When BaGaBO4 (space group Pnma) is calculated with TASK (remark: doubtful), the hole mass (harmonic mean over directions) is 2.481 m_e.
When Bi₄LiO₁₄Sb₃ (space group C2/c) is calculated with r2SCAN+D3(BJ), the lowest optical phonon at the zone centre (negative if imaginary) is 48.83 cm⁻¹, the mean electronic relative permittivity is 4.995 and the long-wavelength refractive index (mean over directions) is 2.235.
We ran DFT-LDA on a nanosheet of InSiTe₃ (strained -1.5% along both in-plane axes) and found that its energy relative to the unstrained cell is 4.932 meV/atom and its mean in-plane stress, positive in tension is -1.181 N/m.
We ran DFT (r2SCAN) on the zirconium cobalt silicide ZrCoSi (space group Pnma) (ε_biax = +2.4% in the (010) plane) and found that its lattice constant a is 6.609 Å, its lattice constant b is 3.770 Å, its lattice constant c is 7.246 Å, its density is 6.557 g/cm³, its mean distance to the nearest neighbour is 2.452 Å and its shortest distance from Si to its first shell of neighbours is 2.317 Å.
When BiGaO₆Te (space group P312) is calculated with DFT (PBEsol), the calculated band gap is 2.17 eV. In experiments on it, the band gap is 3.49 eV (298 K, UV-vis diffuse reflectance).
We ran SevenNet-l3i5 (machine-learned potential) on Bi₂GeSe₄ (space group I4̄m2) and found that its volume is 28.2 Å³/atom.
We ran DFT (r2SCAN) on NaO₃Sb (space group Cmcm) (+2% strain along the [010] axis, no transverse cell relaxation) and found that its energy relative to the unstrained cell is 4.467 meV/atom and its uniaxial stress, positive in tension is 6.258 GPa.
When BeS₃TeZn₃ (space group Imm2) (ordering with Cm symmetry, 42% of pairs unlike) is calculated with DFT (r2SCAN), the density is 4.389 g/cm³, the mean distance to the nearest neighbour is 2.273 Å, the lattice constant a is 7.700 Å, the lattice constant b is 7.736 Å and the lattice constant c is 10.90 Å.
We ran DFT (r2SCAN) on BiLiO₆Si₂ (space group R3) and found that its energy of formation is -2.22 eV/atom.
We ran DFT (r2SCAN) on β′-RuTa (ε_[001] = -0.75%, uniaxial) and found that its lattice constant a is 3.057 Å, its lattice constant c is 3.371 Å, its density is 14.87 g/cm³, its mean distance to the nearest neighbour is 2.741 Å, its shortest distance from Ta to its first shell of neighbours is 2.741 Å and its longest distance from Ta to its first shell of neighbours is 3.371 Å. As measured, unstrained RuTa (L1_0, P4/mmm) has a density of 14.83 g/cm³. As measured, unstrained RuTa (P4/mmm) has a = 3.155, c = 3.206 Å (diffraction).
When intermetallic Fe₇Pt (space group P4/mmm) is calculated with EAM (force field), the elastic constant C44 is 128.7 GPa, the Poisson's ratio (Hill average) is 0.310, the longitudinal speed of sound in a polycrystal is 5.543 km/s, the transverse speed of sound in a polycrystal is 2.908 km/s and the elastic Debye temperature is 428.1 K.
When Sc3Y2Ga2N7 (space group R3m) (-1.2% biaxial strain in the (0001) plane) is calculated with DFT (r2SCAN), the lattice constant a is 3.198 Å, the lattice constant c is 54.74 Å, the density is 5.652 g/cm³, the mean distance to the nearest neighbour is 2.237 Å, the shortest distance from Y to its first shell of neighbours is 2.339 Å and the longest distance from Y to its first shell of neighbours is 2.363 Å.
We ran DFT (r2SCAN) on PtIrNi2Al4 (space group Pmm2) and found that its calculated band gap is 0.00 eV.
When the hafnium iron germanide HfFe₂Ge (space group Fm3̄m) is calculated with DFT (PBEsol), the energy of formation is -0.46 eV/atom.
When the potassium rubidium lithium telluride KRb₃Li₄Te₄ (space group I4mm) (ε_biax = -0.5% in the (001) plane) is calculated with HISS, the calculated smallest direct gap is 3.472 eV.
When Br₅ClCs₂Ge (space group I4mm) is calculated with DFT (r2SCAN) (remark: doubtful), the hole mass (harmonic mean over directions) is 1.292 m_e.
When the rhenium niobium tungsten selenide ReNb₂WSe₈ (space group Pmm2) is calculated with r2SCAN+D3(BJ), the density of states within about 0.4 eV of the Fermi level is 0.261 states/eV per atom.
When ordered MnS₀.₅Se₀.₅ (space group I4₁/amd) (lattice fixed to that of Mg₂SSe) is calculated with DFT (r2SCAN), the calculated band gap is 0.00 eV.
We ran DFT (r2SCAN) on the tantalum titanium oxide TaTi₂O₆ (space group P312) and found that its energy of formation is -3.16 eV/atom.
We ran DFT (r2SCAN) on intermetallic LiNbCoAl (space group F4̄3m) and found that its volume is 12.9 Å³/atom.
When ZnGeAs2 (space group P-4m2) is calculated with PBEsol+D3, the calculated band gap is 0.00 eV. As measured, ZnGeAs2 (I-42d) has a band gap of 1.15 eV.
When ordered YAs₀.₅Sb₀.₅ (space group P6̄m2) is calculated with DFT-LDA, the calculated band gap is 0.00 eV.
When Pt2Cu3Al5 (space group P4/mmm) (+2.4% uniaxial strain along [110]) is calculated with hybrid DFT (HSE06), the density of states within about 0.2 eV of the Fermi level is 0.211 states/eV per atom.
When Cu₂Fe₂O₅Se₂Sr₃ (space group I4/mmm) is calculated with DFT (PBEsol), the calculated band gap is 0.00 eV.